| Formula | Symmetry | Case | Theory | Remark | Result | experimental value |
|---|---|---|---|---|---|---|
| silver chloride (AgCl) | R3m | - | r²SCAN | - | average volume per atom 26.8 Å3/atom | AgCl (Fm-3m): volume 21.33 Å³/atom (diffraction) |
| La3BiTe2 | C2/m | - | HSE | - | electronic density of states near the Fermi level (within about 0.4 eV) 0.458 states/eV per atom | - |
| scandium zirconium phosphide (ScZrP$_2$) | P4/mmm | (110) face, film thickness 10.5 Å | LDA+SOC | - | calculated band gap 0.00 eV | - |
| Ti$_8$Ga$_4$CN$_3$ | P-3m1 | - | GGA-PBEsol | - | electronic density of states near the Fermi level (within about 0.4 eV) 0.420 states/eV per atom | - |
| SnPt$_2$SSe$_5$ | P3m1 | neutral S vacancy, 36-site supercell | rev-vdW-DF2 | - | calculated HOMO-LUMO gap 0.100 eV | - |
| Zr2MnRh | P4/mmm | (110) surface, 6.8 Å film | HSE | doubtful | work function Φ 3.95 eV | - |
| WPt3 | P63/mmc | (0001) surface, 9.2 Å film | r²SCAN+D3(BJ)+SOC | - | electronic density of states near the Fermi level (within about 0.2 eV) 0.491 states/eV per atom | - |
| Ag-Cu-Al compound Ag$_2$Cu$_3$Al$_8$ | Cmmm | neutral antisite Ag on the Cu sublattice (14-fold site), 26-site supercell | HSE | - | electronic density of states near the Fermi level (within about 0.4 eV) 0.217 states/eV per atom | - |
| Sr2CdO3 | Immm | (001) surface, 10.4 Å film | HSE | - | conduction band minimum below the vacuum level 1.18 eV | - |
| stannite Cu2ZnGeS4 | I-42m | vanadium incorporated on the germanium sublattice, 1 out of 4 | GGA-PBEsol | - | substitutional energy -0.82 eV | - |
| Pd-Sn compound Pd$_3$Sn | I4/mmm | (100) face, film thickness 6.1 Å | GGA-PBEsol | - | electronic density of states near the Fermi level (within about 0.2 eV) 0.429 states/eV per atom | - |
| Ag$_2$SbAlTe$_4$ | I-4 | Zn incorporated on the Ag sublattice (site 2 of 2), site fraction 1/10 | GGA-PBEsol | - | substitutional energy 0.07 eV | - |
| Au-Al compound Au$_4$Al$_3$ | I4/mmm | - | EAM (force field) | doubtful: it relaxed to a cell whose proportions differ from the given one's by over 8% | second-order elastic constant C$_{11}$ 105.3 GPa; second-order elastic constant C$_{12}$ 118.4 GPa; second-order elastic constant C$_{13}$ 95.47 GPa; second-order elastic constant C$_{33}$ 119.2 GPa; second-order elastic constant C$_{44}$ 28.94 GPa | - |
| yttrium chromium platinum silicide (Y$_2$CrPt$_3$Si$_4$) | P-4m2 | neutral H interstitial, 30-site supercell | r²SCAN | - | greatest distance moved by any host atom 0.056 Å | - |
| W-Cr compound W$_4$Cr$_9$ | R-3m | - | GGA-PBEsol | - | E$_f$ 0.07 eV atom⁻¹ | - |
| Y-Pt-Al compound Y$_2$PtAl | P4/mmm | (110) face, film thickness 12.5 Å | DFT-LDA | - | electronic density of states near the Fermi level (within about 0.2 eV) 0.658 states/eV per atom | - |
| La$_4$Ni$_3$CO$_7$ | Cmme | two dopants in close proximity | HSE | doubtful: it includes the strain energy of another functional's geometry | E(pair) − E(isolated defects) -0.101 eV | - |
| ZrGeO$_4$ | C2/c | Ru incorporated on the Zr sublattice, site fraction 1/4 | r²SCAN | - | net spin magnetisation per cell 2 Bohr magnetons; largest on-site spin moment 1.552 Bohr magnetons | - |
| Hf4SSeTe6 | Pm | point defect O_i^{0}, 24-atom supercell | r²SCAN+D3(BJ) | - | calculated HOMO-LUMO gap 0.134 eV | - |
| V-Ir-Al compound V$_6$IrAl | Pm-3 | neutral Ir vacancy, 32-site supercell | optB88-vdW | - | electronic density of states near the Fermi level (within about 0.4 eV) 1.121 states/eV per atom | - |
| HfZr2 | P6/mmm | - | r²SCAN | - | average volume per atom 22.6 Å3/atom | - |
| Pt-Pd-Bi compound PtPd$_{12}$Bi$_3$ | P4/mmm | neutral Pd vacancy (site 3 of 5), 32-site supercell | WC | - | electronic density of states near the Fermi level (within about 0.4 eV) 0.777 states/eV per atom | - |
| In$_5$GaP$_4$As$_2$ | P3m1 | neutral As interstitial, 36-atom host supercell, chemical potentials taken from the elemental phases | HSE | doubtful: it includes the strain energy of another functional's geometry | defect formation enthalpy ΔH$_f$ 2.38 eV | - |
| Ni-In compound Ni$_3$In | P6$_3$/mmc | Al incorporated on the In sublattice, site fraction 1/6 | r²SCAN | - | unit-cell parameter a 5.240 Å; cell length c 4.167 Å; average bond length at the dopant site (12 nearest neighbors) 2.561 Å; ΔV/V (per-atom volumes) -2.172 % | - |
| La2AuCu | - | (110) film, about 8 Å thick (on the ordered crystal's own axes) | r²SCAN | - | electronic density of states near the Fermi level (within about 0.2 eV) 0.898 states/eV per atom | - |
| Ca$_2$LaSbO$_6$ | P2$_1$/c | - | r²SCAN | - | E$_f$ -2.86 eV atom⁻¹ | - |
| Hf5Ga2C3 | C2/m | B substituting for C (site 2 of 2), 1 in 9 | HSE | - | substitutional energy 1.32 eV | - |
| UCoAs2 | P4/nmm | (100) surface, 3.9 Å film | LDA+SOC | doubtful: it includes the strain energy of another functional's geometry | γ$_{surf}$ 1.44 J/m² | - |
| SrMoO4 | I41/amd | - | r²SCAN | - | E$_f$ -2.77 eV atom⁻¹ | SrMoO4 (I41/a): formation enthalpy -1561.1 kJ/mol (298 K) |
| Sc-Pd-Cu-Zn compound Sc$_3$PdCu$_2$Zn$_3$ | P-62m | - | GGA-PBEsol | - | average volume per atom 16.1 Å3/atom | - |
| magnesium cadmium indium oxide (MgCdIn$_4$O$_8$) | C2/m | neutral In vacancy (4-fold site), 28-site supercell | r²SCAN | - | average outward breathing displacement of the defect's nearest neighbours 0.185 Å; greatest distance moved by any host atom 0.228 Å | - |
| Bi3Sb3Se2Te7 | P3m1 | - | HSE06+D3(BJ) | - | calculated largest energy gap near the Fermi level 0.507 eV; calculated HOMO-LUMO gap 0.507 eV | - |